Simulation summary

formula	space group	functional	cell volume per atom [A^3/atom]	measured
4H-BaMnO3	P63/mmc	r2SCAN+U	12.7	BaMnO3 (R-3m): volume = 12.93 Å³/atom (diffraction)